Simulation summary

Ac1 Ag1 K1 Sc1 Se4 (space group P2/m) by r2SCAN+SOC (remark: doubtful) -> me* 0.60 m_0
cubic perovskite SrFeO3 (space group Pm-3m), +4.5% uniaxial strain along [001] by r2SCAN meta-GGA -> net magnetization 0.79 μB/atom; vs experiment: unstrained SrFeO3 (Pm-3m): saturation moment per atom = 0.7 μB (in a saturating field, 4 K, pulsed-field magnetization along [111])
Cd4S2SeTe (space group Amm2) by PET-OMat-S+D3(BJ) (machine-learned potential) -> arithmetic mean of the Voigt and Reuss shear moduli 13.33 GPa, VRH Young's modulus 36.78 GPa, Hill-averaged Poisson ratio 0.380, polycrystalline P-wave velocity 3.604 km s⁻¹, transverse sound velocity vt of the polycrystalline aggregate 1.589 km s⁻¹, Debye temperature from elastic constants 175.2 K
Si2Ge3C (space group Imm2) by HSE06 hybrid DFT -> wavenumber of the lowest-lying optical phonon at the Brillouin zone centre (negative if imaginary) 105.2 1/cm
VPt (space group P4/mmm), +1.5% biaxial strain in the (100) plane by DFT (PBEsol) -> wavenumber of the lowest-lying optical phonon at the Brillouin zone centre (negative if imaginary) 159.9 1/cm
GeCdSn2SbAs3 (space group Cm) by r2SCAN meta-GGA -> calculated bandgap energy 0.00 eV
C40 VSi2, shear strain of +0.75% between the [11-20] and [1-100] directions by DFT (PBEsol) -> average DOS within approximately ±0.2 eV of the Fermi level 0.587 states/eV per atom, strain energy 0.367 meV/atom, shear component of the stress tensor 1.256 GPa
N2 Sc1 V1 (space group R-3m) by vdW-DF-cx -> average DOS within approximately ±0.2 eV of the Fermi level 0.467 states/eV per atom, average vF 3.394 10⁵ m/s
Ni2 O6 Sb1 Sc1 (space group R3) by HISS (remark: not the ground state) -> largest on-site spin moment 1.768 μB; vs experiment: ordered moment = 1.87 μB (for Ni, in a helical model with equal moments, at 1.7 K, by neutron diffraction, on a powder)
Zn2SnSiSb3P (space group P1) by HSE06 hybrid DFT -> atomic volume 27.2 Å³/atom
Mg3ZnO4 (space group Cmmm), +3.6% biaxial strain in the (001) plane by HSE06 hybrid DFT -> calculated bandgap energy 4.64 eV
MgTiPd2 (space group Fm-3m) by rSCAN -> heat of formation -0.63 eV/atom
Cd1 Hg1 Se1 Te1 (space group R3m), +1% equibiaxial strain in (0001) by r2SCAN meta-GGA (remark: without LO-TO splitting) -> highest-frequency Γ mode without LO–TO splitting 167 1/cm
Sn1 Sr2 Te3 (space group C2/m) by r2SCAN meta-GGA -> maximum zone-centre vibrational frequency of the computational cell 153.0 1/cm
Au1 In2 Ni2 (space group P3m1) by DFT (PBEsol) -> wavenumber of the lowest-lying optical phonon at the Brillouin zone centre (negative if imaginary) 87.41 1/cm, phonon resistivity ρph perpendicular to c at T = 300 K 7.761 μΩ-cm, c-axis resistivity due to electron-phonon scattering at 300 K 19.50 μΩ-cm, dimensionless electron–phonon coupling λel-ph 0.278, 300 K electron mean free path 11.09 nm
VZrCN (space group I41md) by r2SCAN meta-GGA -> heat of formation -1.06 eV/atom
Ge1 Si1 Ta2 Ti2 (space group P4mm), shear strain of +2.25% between the [110] and [001] directions by HSE06 hybrid DFT -> average DOS within approximately ±0.2 eV of the Fermi level 0.400 states/eV per atom, strain energy 1.329 meV/atom, shear component of the stress tensor 1.557 GPa
MgMnAu3Sn (space group R3m) by HSE06 hybrid DFT (remark: not the ground state) -> net magnetization 0.78 μB/atom
Ba1 Ca1 Mo4 O8 (space group Amm2), +3.6% [001] uniaxial strain by DFT (PBEsol) -> wavenumber of the lowest-lying optical phonon at the Brillouin zone centre (negative if imaginary) 83.62 1/cm
Pt2AgIn (space group P4/mmm) by PET-OMat-S (machine-learned potential) -> C44 62.67 GPa, Hill-averaged Poisson ratio 0.337, polycrystalline P-wave velocity 3.887 km s⁻¹, transverse sound velocity vt of the polycrystalline aggregate 1.927 km s⁻¹, Debye temperature from elastic constants 249.8 K
Cd1 Hg1 S3 Zn1 (space group Cm) by r2SCAN meta-GGA -> heat of formation -0.67 eV/atom
WTiN (space group C2/m), on the lattice of WMoN by r2SCAN meta-GGA -> average nearest-neighbor distance 2.089 Å, mean bond length between the Ti site and its 3 nearest neighbours 2.063 Å
ordered MnS0.25Se0.75 (space group Cm), in the Zn4SSe3 lattice by DFT (PBEsol) -> calculated bandgap energy 0.00 eV
cubic BaF2 (space group Fm-3m), +1.6% biaxial strain in the (110) plane, other dimensions held by G0W0+BSE -> electron–hole binding energy of the lowest direct excitonic state 1.285 eV, excitation energy of the lowest-lying bright excitonic state 8.503 eV, 589 nm refractive index with excitonic contributions included 1.567; vs experiment: unstrained BaF2 (Fm-3m): refractive index = 1.458 (at 4000 nm)
α-MoCl3 (space group C2/m) by r2SCAN+rVV10 -> atomic volume 22.7 Å³/atom; vs experiment: volume = 22.22 Å³/atom (diffraction)
ordered GaP0.2As0.8 (space group I-4m2) by r2SCAN+D4+SOC -> heat of formation -0.46 eV/atom
Pt1 Te5 (space group P2/m) by rMS-RPBEl -> heat of formation -0.20 eV/atom
Al1 Ga1 Te3 (space group Cc), -1% equibiaxial strain in (100) by DFT (PBEsol) -> strain energy 1.306 meV/atom, ⟨σ∥⟩ (tension positive) -0.701 GPa
Ag1 La1 Mo2 O8 (space group I-4), +1.5% equibiaxial strain in (001) by SevenNet-l3i5 (machine-learned potential) -> atomic volume 14.7 Å³/atom
Al1 Ba2 O6 Ru1 (space group Fm-3m), shear strain of +1.5% between the [110] and [001] directions by DFT (PBEsol) (remark: not the ground state; without LO-TO splitting) -> highest-frequency Γ mode without LO–TO splitting 722 1/cm
Pb3 Se1 Te2 (space group Immm) by DFT (PBEsol) -> heat of formation -0.42 eV/atom
Ag2ZrTeO6 (space group R3) by r2SCAN+D3(BJ)-ATM -> me* 0.40 m_0